Simulation summary

| Formula | Space group | Case | observed | Theory | Remark | Result |
|---|---|---|---|---|---|---|
| β-In2Se3 | R-3m | - | a = 4.05 Å (β, rhombohedral layered); In2Se3 (hexagonal): density 5.8 g/cm³ (298 K) | r2SCAN+D3(BJ) | - | volumetric mass density 6.087 g/cm³; average nearest-neighbor distance 2.704 angstrom; unit-cell edge length a 3.960 angstrom; lattice constant c 28.12 angstrom; first-shell ⟨d⟩ at the Se site 2.795 angstrom |
| Hf<sub>6</sub>Al<sub>2</sub>O | P-3m1, #164 | - | - | WC | - | calculated energy band gap 0.00 eV |
| MgSc<sub>2</sub>Te<sub>4</sub> | Ama2, #40 | - | - | v2-sregTM | - | directionally averaged hole effective mass (harmonic mean) 1.538 m_0 |
| Sr2CrSbO6 | C2/m | spins parallel | Sr2CrSbO6 (P-1): ordered moment 2.368 μB (for Cr, 2 K, neutron powder diffraction) | r²SCAN | - | highest spin magnetic moment among all atomic sites 2.807 Bohr magnetons |
| Cu<sub>2</sub>TlAlSe<sub>4</sub> | Aem2, #39 | - | - | MACE-MPA-0 (machine-learned potential) | - | V/N 24.5 Å3/atom |
| Hf<sub>4</sub>C<sub>2</sub>AsS | P-6m2, #187 | -1% uniaxial strain along [0001] | - | PBEsol | - | V/N 14.9 Å3/atom |
| NpCo<sub>2</sub> | Fd-3m, #227 | +1.5% biaxial strain in the (001) plane | - | PBEsol | doubtful | spin polarization near E<sub>F</sub> 59.59 % |
| Ba2BiTaO6 | R-3 | at 4 GPa | - | r²SCAN | - | median energy of optical excitations 7.320 eV |
| TaNbW2 | Pmmm | +3% biaxial strain in the (001) plane, other dimensions held | - | r²SCAN | - | average nearest-neighbor distance 2.830 angstrom; shortest W–X distance (X in the first shell) 2.830 angstrom; maximum first-shell W–neighbour separation r<sub>max</sub> 2.873 angstrom |
| In<sub>5</sub>GaP<sub>4</sub>Sb<sub>2</sub> | Pmm2, #25 | +1.6% biaxial strain in the (010) plane, other dimensions held | - | BEEF-vdW | - | E<sub>strained</sub> − E<sub>unstrained</sub> 4.925 meV per atom; average in-plane normal stress (+ tensile, − compressive) 1.706 GPa |
| Cu<sub>2</sub>GaAlTe<sub>2</sub>Se<sub>2</sub> | C2, #5 | - | - | HSE06 | doubtful: it includes the strain energy of another functional's geometry | formation energy -0.57 eV/atom |
| Ag<sub>2</sub>MgGeS<sub>4</sub> | I-42m, #121 | on the lattice of K2MgGeS4 | - | PBEsol | - | calculated min. direct gap 0.722 eV |
| Al<sub>5</sub>P<sub>2</sub>As<sub>2</sub>Sb | C2, #5 | - | - | PBEsol | - | static ε<sub>r</sub> 11.8 |
| chalcopyrite AgAlS<sub>2</sub> | I-42d, #122 | at 3 GPa | AgAlS2 (I-42d) at ambient pressure: band gap 3.13 eV (single crystal, room-temperature gap) | HSE12 | - | calculated min. direct gap 3.706 eV |
| Ta<sub>2</sub>AlC MAX phase | - | - | - | r2SCAN+SOC | - | mean density of states in a window of roughly ±0.2 eV centred on E<sub>F</sub> 0.335 states/eV per atom |
| CaAs | P-62m, #189 | +0.5% uniaxial strain along [0001] | - | r²SCAN | - | mean strain normal to the load axis -0.087 % |
| Hf2Zr2N3 | R3m | +1.6% uniaxial strain along [0001] | - | r²SCAN | - | mean density of states in a window of roughly ±0.2 eV centred on E<sub>F</sub> 0.627 states/eV per atom; E<sub>strained</sub> − E<sub>unstrained</sub> 3.522 meV per atom; uniaxial stress (tension positive) 5.343 GPa |
| CsRbCaH<sub>4</sub> | Cmcm, #63 | - | - | rVV10 | doubtful: it includes the strain energy of another functional's geometry | formation energy -0.44 eV/atom |
| CaPtSb<sub>2</sub> | P4/nmm, #129 | - | - | PBEsol | - | volumetric mass density 8.430 g/cm³; average nearest-neighbor distance 2.936 angstrom; unit-cell edge length a 4.449 angstrom; lattice constant c 9.526 angstrom; mean distance between the platinum site and the 4 closest atoms 2.689 angstrom |
| Ta<sub>2</sub>NbAl<sub>5</sub> | I4/mmm, #139 | - | - | PBEsol | - | mean density of states in a window of roughly ±0.2 eV centred on E<sub>F</sub> 0.337 states/eV per atom; Voigt–Reuss–Hill shear modulus 74.28 GPa; Young's modulus E in the Hill approximation 190.7 GPa; stiffness matrix element C11 200.6 GPa; stiffness matrix element C12 155.4 GPa; stiffness matrix element C13 100.3 GPa |
| Sr2Lu2O5 | P4/mmm | - | - | r²SCAN | - | formation energy -3.31 eV/atom |
| BaAg2MnSe4 | I222 | - | - | PBEsol | - | magnetic moment 0.40 μ_B/atom |
| ordered Sn<sub>0.25</sub>Ge<sub>0.75</sub>P | Pm, #6 | - | - | PET-OMAD-S+D3(BJ) (machine-learned potential) | - | V/N 21.3 Å3/atom |
| Co<sub>3</sub>Ni<sub>2</sub>Cu<sub>2</sub> | R3m, #160 | - | - | EAM (force field) | - | V/N 11.3 Å3/atom |